revPBE+D3 run on LiAlSi2O6 (space group #15) finished: bulk modulus = 139 GPa; vs measured: bulk modulus 145 GPa (resonant ultrasound spectroscopy)
optB86b-vdW run on rock-salt SrO (space group Fm-3m) finished: bulk modulus = 92 GPa; vs measured: bulk modulus 88 GPa (ultrasonics)
PBE0, Reuss's bound, as under hydrostatic pressure run on CdI2-type cobaltous bromide finished: bulk modulus = 2 GPa; vs measured: bulk modulus 24.9 GPa
PET-MAD, Reuss's bound at 300 K, on a structure that the potential relaxed and DFT didn't run on ReB4 (space group P63/mmc) finished: bulk modulus = 252 GPa
r²SCAN+U, Reuss's bound at 300 K run on BaV6O11 (space group P63/mmc) finished: bulk modulus = 180 GPa
PBE0 run on aluminium arsenide finished: bulk modulus = 76 GPa; vs measured: bulk modulus 77.2 GPa
r²SCAN0 run on α-dimagnesium silicate finished: bulk modulus = 139 GPa; vs measured: bulk modulus 127 GPa
vdW-DF3-opt2 run on α-titanium aluminium carbide 312 finished: bulk modulus = 164 GPa; vs measured: bulk modulus 165 GPa (sound velocities)
PBE+D3 run on PtAs2 (space group Pa-3) finished: bulk modulus = 151 GPa; vs measured: bulk modulus 224 GPa (cubic pyrite, powder, synchrotron X-ray diffraction in diamond anvil cell)
r2SCAN meta-GGA run on CeCu2Si2 (space group #139) finished: bulk modulus = 113 GPa; vs measured: bulk modulus 112 GPa (powder, synchrotron X-ray equation of state in a diamond-anvil cell)
revPBE, Reuss's bound, as under hydrostatic pressure run on Na2Mg(CO3)2 (space group #148) finished: bulk modulus = 44 GPa; vs measured: bulk modulus 71.1 GPa (single crystal, synchrotron single-crystal XRD in a diamond-anvil cell to 13.7 GPa)
r2SCAN meta-GGA run on body-centered cubic elemental lithium finished: bulk modulus = 14 GPa; vs measured: bulk modulus 11.5 GPa (compressibility)
DFT (PBEsol) run on zinc-blende CdSe (space group F-43m) finished: bulk modulus = 52 GPa; vs measured: CdSe (wurtzite, P63mc): bulk modulus 53 GPa
RPBE run on PbFCl-type strontium chloride fluoride finished: bulk modulus = 38 GPa; vs measured: bulk modulus 61 GPa
B3LYP, Reuss's bound, as under hydrostatic pressure run on titanite (calcium titanosilicate) (space group #15) finished: bulk modulus = 124 GPa; vs measured: bulk modulus 131.4 GPa (titanite A2/a, isothermal, high-pressure A2/a phase, fit to data above 3.6 GPa, K' fixed at 4, high-pressure X-ray diffraction)
optB86b-vdW run on rock-salt RbCl (space group Fm-3m) finished: bulk modulus = 18 GPa; vs measured: bulk modulus 15.6 GPa (ultrasonic)
BEEF-vdW run on chalcopyrite silver selenogallate (space group #122) finished: bulk modulus = 45 GPa; vs measured: bulk modulus 65 GPa (chalcopyrite)
DFT-LDA run on plumbous fluoride (space group #225) finished: bulk modulus = 88 GPa; vs measured: bulk modulus 61.07 GPa (fluorite, single crystal, 300 K, adiabatic, ultrasonic pulse)
PET-MAD, Reuss's bound at 300 K, on a structure that the potential relaxed and DFT didn't run on B1 zirconium(IV) carbide finished: bulk modulus = 207 GPa; vs measured: bulk modulus 226 GPa (initial value from lattice parameter compression, shock-based marker pressure scale, high-pressure X-ray diffraction)
revTPSS run on wulfenite (lead molybdenum oxide) finished: bulk modulus = 71 GPa; vs measured: bulk modulus 72.4 GPa (wulfenite, single crystal, 298 K, adiabatic)
rev-vdW-DF2 run on orthorhombic calcium metastannate finished: bulk modulus = 151 GPa; vs measured: bulk modulus 163 GPa
DFT (PBEsol) run on Ti2AlN (space group P63/mmc) finished: bulk modulus = 166 GPa; vs measured: bulk modulus 169 GPa (powder, synchrotron X-ray diffraction in a diamond anvil cell to about 50 GPa)
rev-vdW-DF2 run on cobalt disulphide (space group #205) finished: bulk modulus = 117 GPa; vs measured: bulk modulus 118.3 GPa (cattierite, single crystal, isothermal, linear P-V fit to 3.6 GPa, static compression)
vdW-DF3-opt2 run on dysprosium orthovanadate (space group #141) finished: bulk modulus = 141 GPa; vs measured: bulk modulus 118 GPa (powder, high-pressure X-ray diffraction in boron nitride)
rev-vdW-DF2, Reuss's bound, as under hydrostatic pressure run on barium manganese tetrafluoride (space group #36) finished: bulk modulus = 50 GPa
PBEsol, Reuss's bound at 300 K, on the crystal relaxed again in that run on SrIn2As2 (space group #194) finished: bulk modulus = 47 GPa
vdW-DF3-opt2, Reuss's bound, as under hydrostatic pressure run on aragonite-type strontium carbonate finished: bulk modulus = 61 GPa; vs measured: bulk modulus 59 GPa (strontianite (aragonite type), single crystal, 298 K, adiabatic, aggregate from single-crystal stiffnesses, Brillouin spectroscopy)
RPA run on Cu (space group Fm-3m), on the r2SCAN structure finished: bulk modulus = 154 GPa; vs measured: bulk modulus 133 GPa (typical textbook value)
r²SCAN+rVV10, Reuss's bound at 300 K run on potassium iodide (space group #225) finished: bulk modulus = 12 GPa; vs measured: bulk modulus 11.7 GPa (NaCl structure, 298 K, adiabatic)
BEEF-vdW run on rocksalt silver monochloride (space group #225) finished: bulk modulus = 35 GPa; vs measured: bulk modulus 44 GPa (adiabatic)
r²SCAN, Reuss's bound at 300 K run on orthorhombic CuFe2S3 finished: bulk modulus = 68 GPa; vs measured: bulk modulus 55 GPa (orthorhombic cubanite, single crystal, 300 K, single-crystal XRD compression)
AM05 run on chromium germanium carbide MAX phase finished: bulk modulus = 223 GPa; vs measured: bulk modulus 169 GPa (powder, synchrotron XRD in a diamond anvil cell to 48 GPa)